Simulation summary

At the r2SCAN meta-GGA level, YbAuSb in P63mc, no. 186 shows a mean atomic volume of 24.1 Å^3/atom. Experimentally, YbAuSb (P63mc) has a volume of 23.99 Å³/atom (diffraction). According to DFT (PBEsol), BaSnS3 in Pnma, no. 62 has a mean atomic volume of 23.9 Å^3/atom. According to r2SCAN meta-GGA, Ba3ZnN2O in P4/mmm, no. 123 has a mean atomic volume of 22.1 Å^3/atom. At the DFT (PBEsol) level, Ag2HgGeTe2S2 in C2 shows a mean atomic volume of 26.6 Å^3/atom. At the r2SCAN meta-GGA level, Nb4Mo3Ir in Pmmm, no. 47 shows a mean atomic volume of 16.6 Å^3/atom. According to r2SCAN meta-GGA, Na3LaCl6 in R-3 has a mean atomic volume of 28.3 Å^3/atom. At the r2SCAN meta-GGA level, Fe2Mo in P63/mmc, no. 194 (remark: doubtful) shows a mean atomic volume of 13.0 Å^3/atom. According to PET-MAD-S 1.6 (machine-learned potential), Ta7V6 in R-3m, no. 166 has a mean atomic volume of 16.0 Å^3/atom. According to EAM (force field), Co2Ni5Pt3Cu6 in P1, no. 1 has a mean atomic volume of 11.6 Å^3/atom. At the r2SCAN meta-GGA level, Pb4STeSe2 in P21/m, no. 11 shows a mean atomic volume of 30.0 Å^3/atom. At the DFT (PBEsol) level, Sn3GeCSi7 in Cm shows a mean atomic volume of 20.9 Å^3/atom. At the r2SCAN meta-GGA level, Y4HfC5 in I4/m, no. 87 shows a mean atomic volume of 15.5 Å^3/atom. According to SevenNet-0 (machine-learned potential), K2TlBr3 in Immm, no. 71 has a mean atomic volume of 38.0 Å^3/atom. According to r2SCAN meta-GGA, NbV3Ir4 in I4/mmm, no. 139 has a mean atomic volume of 14.3 Å^3/atom. At the PET-MAD-S 1.6 (machine-learned potential) level, SiN in Pnnm, no. 58 shows a mean atomic volume of 12.5 Å^3/atom. According to HSE06 hybrid DFT, In2SbAsS6Se2 in P1 has a mean atomic volume of 29.3 Å^3/atom. At the DFT (PBEsol) level, rock-salt ScP in Fm-3m shows a mean atomic volume of 18.1 Å^3/atom. Measurements on ScP (Fm-3m) find a volume of 18.74 Å³/atom (diffraction). At the rVV10 level, Heusler ScPd2In in Fm-3m, no. 225 shows a mean atomic volume of 18.1 Å^3/atom. At the DFT (PBEsol) level, Sc2Pd2Sn in R-3m shows a mean atomic volume of 17.8 Å^3/atom. According to PET-OMat-S (machine-learned potential), ZrNbSb in Fmmm, no. 69 has a mean atomic volume of 21.4 Å^3/atom. According to r2SCAN meta-GGA, TiNbRu3Al in Amm2 has a mean atomic volume of 14.6 Å^3/atom. According to DFT (PBEsol), Ti3Fe in Pm-3n has a mean atomic volume of 14.3 Å^3/atom. At the DFT (PBEsol) level, BaPb3Se3S in I4/mmm shows a mean atomic volume of 29.5 Å^3/atom. At the HSE06 hybrid DFT level, hexagonal perovskite BaNiO3 shows a mean atomic volume of 13.2 Å^3/atom. Measurements on it find a volume of 13.20 Å³/atom (diffraction).